First-principles data

compound	space group	system	measured	method	remark	result
Na4SnSe4 (sodium tin selenide)	#114	-	-	r2SCAN+rVV10	-	K0 25 GPa
chalcopyrite BeSiP2	-	-	-	G₀W₀@r2SCAN, with spin-orbit coupling where it matters, averaged at 300 K, over all directions	-	average electron effective mass (G0W0) 0.36 m₀
MnCu4Sn	F-43m	-	-	r2SCAN	-	volume 14 Å3/atom
Bi3Te2Se2	C2/m	(100) surface	-	r2SCAN+rVV10	-	vacuum work function 3.9 eV
ZnAl2 intermetallic	#164	-	-	r2SCAN+D4	-	volume 15 Å3/atom
Mg3Se2S	P-3m1	-	-	r2SCAN	-	formation energy -1.5 eV per atom
LiGa2AsSe2	#119	-	-	r2SCAN	-	volume 23 Å3/atom
struvite-type TlMgAsO4·6H2O	-	-	-	an optimally tuned hybrid (PBE-based)	-	tuned short-range exact-exchange admixture 29.1 %; position variance ⟨r²⟩ − ⟨r⟩² of the tuning Wannier function 2.69 Å²
Gd7Pt2Te2 (gadolinium platinum telluride)	#44	-	-	r2SCAN	-	modulus of rigidity 26 GPa; Young's modulus 70 GPa
BaCr2O4 (barium chromium oxide)	#59	temperature: 300	-	Boltzmann equation in PET-OMat, on a structure that the potential relaxed and DFT didn't	-	average phonon linewidth-to-frequency ratio at room temperature from the Boltzmann transport equation with a machine-learned interatomic potential 0.86 %; relative weight of the Wigner coherence term in κ_lat at room temperature (BTE with an ML interatomic potential) 2.96 %; four-phonon scattering fraction for heat-carrying phonons at room temperature (BTE, MLIP) 4.4 %; Λ50 at room temperature (phonon BTE, MLIP) 20.6 nm
SrHgBr4 (strontium mercury bromide)	#88	(101) surface	-	r2SCAN	-	γ_surf 0.2 J/m^2
KBiO3 (potassium bismuth oxide)	#140	-	-	r2SCAN, with independent particles	-	extinction coefficient k of the film at 248 nm 1.01; thin-film refractive index (n) at λ = 248 nm 2.17
Rb2BaBr4	I-42d	-	-	r2SCAN+rVV10	-	net magnetic moment μ 0.0 Bohr magnetons per atom
Cd4Al6O12S	#217	-	-	r2SCAN	-	net magnetic moment μ 0.0 Bohr magnetons per atom
IrCu3 intermetallic	#62	-	-	r2SCAN	-	√⟨v_F²⟩ 3.84 10⁵ m/s; plasma frequency ωp along a 3.53 eV; plasma frequency ωp along b 2.72 eV; ħω_p,c 4.07 eV
CaB2C2	I4/mcm	(103) surface	-	r2SCAN	-	γ_surf 1.5 J/m^2
Sr2GdCu3O7 (strontium gadolinium copper oxide)	#47	-	-	r2SCAN+U	-	density 6.41 g/cm^3; energy above the convex hull of competing phases 34 meV per atom; electronic DOS g(EF) 0.18 per eV per atom
BiS2 (bismuth sulfide)	#12	-	optical gap = 1.1 eV (at an unstated temperature, by UV-Vis-NIR spectroscopy)	HSE06	-	theoretical Eg^dir 1.91 eV; theoretical electronic band gap Eg with SOC included 1.23 eV
Hf4AlC3 (hafnium aluminum carbide)	#194	-	-	r2SCAN	-	r2SCAN electron-phonon resistivity at room temperature in the lowest-resistivity direction 14.70 μΩ·cm; resistivity anisotropy ρ_max/ρ_min (r2SCAN) 4.61; phonon contribution to the resistivity at 77 K (Ziman formula, r2SCAN meta-GGA) 2.71 μΩ·cm; phonon-limited temperature coefficient of resistivity α (r2SCAN, 300 K) 0.398 % per K; r2SCAN Drude scattering time τ at room temperature 22.1 fs; Drude plasma frequency calculated with r2SCAN 3.33 eV
NaCaBi	P-62m	-	-	r2SCAN	-	theoretical Eg^dir 0.79 eV
K2CN2	C2/m	-	-	r2SCAN+rVV10	-	volume 18 Å3/atom
Y5Si3N9	#64	-	-	HSE06	-	net magnetic moment μ 0.0 Bohr magnetons per atom
Sc2V3O8 (scandium vanadium oxide)	#12	(31-1) surface	-	r2SCAN	-	valence band maximum below the vacuum level 4.4 eV
Sr3Ni4Zn4 intermetallic	#71	-	-	r2SCAN	-	width of the spectral range with hyperbolic behavior 0.00 eV; C* 2; L* value 82; CIELAB red–green component 0.00; CIE b* -2; lowest principal plasma energy 2.81 eV
TaO(PO4)	#62	-	-	HSE06	-	net magnetic moment μ 0.0 Bohr magnetons per atom
Gd5Ru2O12	C2/m	-	-	Boltzmann equation in r2SCAN	without scattering by spins	ratio of maximum to minimum directional lattice thermal conductivity at room temperature from the Boltzmann transport equation with the r2SCAN functional 1.42; κ_lat along the lowest-conductivity axis (T = 300 K, BTE, r²SCAN) 8.10 W/mK; BTE-calculated mean phonon thermal conductivity κph at room temperature using the r²SCAN functional 9.52 W/mK
Zr5NbC6 (zirconium niobium carbide)	#12	-	-	r2SCAN	-	density 6.76 g/cm^3; energy above the convex hull of competing phases -7 meV per atom; E_coh 7.66 eV per atom; electronic DOS g(EF) 0.18 per eV per atom
Nb2O5 (niobium oxide)	#65	(110) surface	Nb2O5 (phase not stated): ionisation energy = 7.79 eV	r2SCAN	-	valence band maximum below the vacuum level 6.7 eV
Ag2Mg2F7 (silver magnesium fluoride)	#227	-	-	HSE06	-	theoretical energy band gap 0.0 eV
Bi2Te3 (bismuth telluride)	#166	-	thermal conductivity = 2 W/(m K) (single crystal, 2.3e+19 carriers per cm³, in the basal plane, 300 K, n-type), thermal conductivity = 0.7 W/(m K) (rhombohedral, along c, approximate value)	r2SCAN+rVV10	-	r2SCAN phonon thermal conductivity in the a direction at room temperature from Boltzmann transport theory 2.21 W/mK; lattice contribution to the thermal conductivity along b at room temperature (Boltzmann transport, r2SCAN meta-GGA) 2.21 W/mK; lattice thermal conductivity along the c axis at room temperature (BTE, r2SCAN) 0.75 W/mK; cutoff MFP giving half of the total lattice thermal conductivity at room temperature by the BTE with the r2SCAN meta-GGA 24.0 nm; directionally averaged lattice thermal conductivity κl at room temperature for a monoisotopic composition (Peierls–Boltzmann equation, r2SCAN) 1.73 W/mK; four-phonon contribution to the total scattering rate of heat-carrying phonons at room temperature (BTE, r2SCAN) 8.9 %
Nb2ReB2	P4/mbm	-	-	r2SCAN	-	net magnetic moment μ 0.0 Bohr magnetons per atom
BaZnPF	#129	-	-	HSE06	-	theoretical Eg^dir 1.22 eV; theoretical electronic band gap Eg with SOC included 1.19 eV